- Ge4C (C2/m, No. 12): GGA-PBEsol density of states within about 0.2 eV of the Fermi energy 0.074 states/eV per atom, G_Hill 65.16 GPa, Young's modulus (Voigt–Reuss–Hill average) 158.2 GPa, ν_VRH 0.214, theoretical Vickers hardness (Hv, empirical model) 9.840 GPa, longitudinal sound velocity vl (polycrystalline) 5.655 km s⁻¹
- MgSe2 (I4/mcm): WC density of states within about 0.2 eV of the Fermi energy 0.112 states/eV per atom
- PbSn3Rh2 (Fmm2, No. 42): GGA-PBEsol density of states within about 0.2 eV of the Fermi energy 0.414 states/eV per atom
- WPdNi (Cmcm): r2SCAN meta-GGA density of states within about 0.2 eV of the Fermi energy 0.620 states/eV per atom
- Cd5S2Se2Te (R3m, No. 160): DFT-LDA density of states within about 0.2 eV of the Fermi energy 0.177 states/eV per atom
- InNb6Ti (Pm-3, No. 200): SOGGA11 density of states within about 0.2 eV of the Fermi energy 1.302 states/eV per atom
- HfSiCSn (R3m, No. 160), lattice parameters set to GeSiCSn values: HSE06 hybrid DFT density of states within about 0.2 eV of the Fermi energy 0.500 states/eV per atom, average Fermi velocity 2.168 10⁵ m/s
- Cu, +2% uniaxial strain parallel to [110]: WC density of states within about 0.2 eV of the Fermi energy 0.301 states/eV per atom, average Fermi velocity 10.84 10⁵ m/s, orientationally averaged unscreened plasma frequency 9.005 eV, ρ0λ averaged over transport directions 6.601 10⁻¹⁶ Ω m²; vs lab value: unstrained Cu (Fm-3m): plasma energy = 9.3 eV (bulk)
- V2Al3 (C2/m): r2SCAN meta-GGA density of states within about 0.2 eV of the Fermi energy 0.342 states/eV per atom, orientationally averaged unscreened plasma frequency 3.634 eV, ρ0λ averaged over transport directions 18.51 10⁻¹⁶ Ω m²
- Ni2CuSn (P63/mmc): DFT-LDA density of states within about 0.2 eV of the Fermi energy 0.601 states/eV per atom
- CdLaHg4 (P4/mmm, No. 123), lattice parameters set to Mg4LaCd values: HSE06 hybrid DFT density of states within about 0.2 eV of the Fermi energy 0.408 states/eV per atom
- CuPd7 (Fm-3m, No. 225): HSE06 hybrid DFT (remark: doubtful) density of states within about 0.2 eV of the Fermi energy 1.265 states/eV per atom
- CuPtCo (Imm2, No. 44): WC density of states within about 0.2 eV of the Fermi energy 1.030 states/eV per atom, average Fermi velocity 2.910 10⁵ m/s, spin polarization P close to the Fermi level -67.98 %, max. atomic spin moment ms 1.806 μB
- Zn2AuZr (P4/mmm, No. 123): GGA-PBEsol density of states within about 0.2 eV of the Fermi energy 0.770 states/eV per atom, average Fermi velocity 4.544 10⁵ m/s, G_Hill 41.16 GPa, Young's modulus (Voigt–Reuss–Hill average) 111.1 GPa, elastic modulus C11 158.0 GPa, elastic modulus C12 124.9 GPa
- Rh4Ta3Hf (Cm, No. 8), ε_biax = +0.8% in the (001) plane: r2SCAN meta-GGA density of states within about 0.2 eV of the Fermi energy 0.770 states/eV per atom
- IrTaGe (P-6m2, No. 187), lattice parameters set to HfIrGe values: rSCAN density of states within about 0.2 eV of the Fermi energy 0.245 states/eV per atom, average Fermi velocity 4.078 10⁵ m/s
- CoFe2 (P-3m1, No. 164), ε_biax = -1.5% in the (0001) plane: HSE06 hybrid DFT density of states within about 0.2 eV of the Fermi energy 0.251 states/eV per atom, spin polarization P close to the Fermi level -18.25 %, max. atomic spin moment ms 3.173 μB, strain energy Es 5.773 meV/atom, average in-plane normal stress (+ tensile, − compressive) -5.477 GPa
- Y2Ru3Ni (R-3m): HSE06 hybrid DFT density of states within about 0.2 eV of the Fermi energy 0.382 states/eV per atom
- Au2NiGa (P4/mmm), on the lattice of Ir2NiGa: WC density of states within about 0.2 eV of the Fermi energy 0.358 states/eV per atom, average Fermi velocity 5.889 10⁵ m/s, max. atomic spin moment ms 0.000 μB
- Zr2N (P-3m1): HSE06 hybrid DFT density of states within about 0.2 eV of the Fermi energy 0.718 states/eV per atom, average Fermi velocity 3.176 10⁵ m/s
- Co4NiTa (F-43m, No. 216): GGA-PBEsol density of states within about 0.2 eV of the Fermi energy 1.716 states/eV per atom, spin polarization P close to the Fermi level -65.97 %, G_Hill 100.7 GPa, Young's modulus (Voigt–Reuss–Hill average) 265.2 GPa, elastic modulus C11 373.1 GPa, elastic modulus C12 176.1 GPa
- GaCuNb4 (I422, No. 97): AM05 density of states within about 0.2 eV of the Fermi energy 0.805 states/eV per atom
- NbZrBa2O6 (Fm-3m, No. 225): DFT-LDA density of states within about 0.2 eV of the Fermi energy 0.205 states/eV per atom, G_Hill 96.65 GPa, Young's modulus (Voigt–Reuss–Hill average) 247.3 GPa, elastic modulus C11 368.3 GPa, elastic modulus C12 95.85 GPa, elastic modulus C44 76.60 GPa
- GaTi5 (Cmmm, No. 65): r2SCAN meta-GGA density of states within about 0.2 eV of the Fermi energy 1.190 states/eV per atom
- fcc Ir (Fm-3m), +0.8% biaxial strain in the (111) plane: GGA-PBEsol density of states within about 0.2 eV of the Fermi energy 0.933 states/eV per atom, average Fermi velocity 7.755 10⁵ m/s, orientationally averaged unscreened plasma frequency 10.62 eV, intraband plasma frequency ωp (E ∥ ab) 10.62 eV, ωp ∥ c 10.61 eV, ρ0λ averaged over transport directions 3.719 10⁻¹⁶ Ω m²; vs lab value: Ir (Fm-3m): product of resistivity and mean free path = 3.8 10⁻¹⁶ Ω m² (film, 295 K, by Fuchs' model, Fuchs-Sondheimer fit of resistivity against thickness)
- Nb2Ti2C3 (I4/mmm, No. 139), lattice parameters set to Ti2W2C3 values: GGA-PBEsol density of states within about 0.2 eV of the Fermi energy 0.546 states/eV per atom
- Sn5Ge2Si3 (R3m, No. 160): MS1 density of states within about 0.2 eV of the Fermi energy 0.119 states/eV per atom
- Pt5W (R32, No. 155): r2SCAN meta-GGA density of states within about 0.2 eV of the Fermi energy 0.830 states/eV per atom, orientationally averaged unscreened plasma frequency 3.427 eV, intraband plasma frequency ωp (E ∥ ab) 3.518 eV, ωp ∥ c 3.239 eV, ρ0λ averaged over transport directions 13.17 10⁻¹⁶ Ω m², product of resistivity and electron mean free path in the ab plane 12.97 10⁻¹⁶ Ω m²
- Fe5Si (Cmmm, No. 65): TM density of states within about 0.2 eV of the Fermi energy 0.798 states/eV per atom, spin polarization P close to the Fermi level -16.50 %, max. atomic spin moment ms 2.454 μB
- MgY2ScO (P4/mmm): GGA-PBEsol density of states within about 0.2 eV of the Fermi energy 0.837 states/eV per atom, G_Hill 46.11 GPa, Young's modulus (Voigt–Reuss–Hill average) 115.5 GPa, elastic modulus C11 136.9 GPa, elastic modulus C12 25.18 GPa, elastic modulus C13 65.62 GPa
- AlFe2Ge (Fm-3m, No. 225): PBEsol+SOC density of states within about 0.2 eV of the Fermi energy 0.861 states/eV per atom, max. atomic spin moment ms 0.121 μB, maximum absolute local orbital moment 0.008 μB
- Au3BaB2 (P6/mmm, No. 191): HSE06 hybrid DFT density of states within about 0.2 eV of the Fermi energy 0.305 states/eV per atom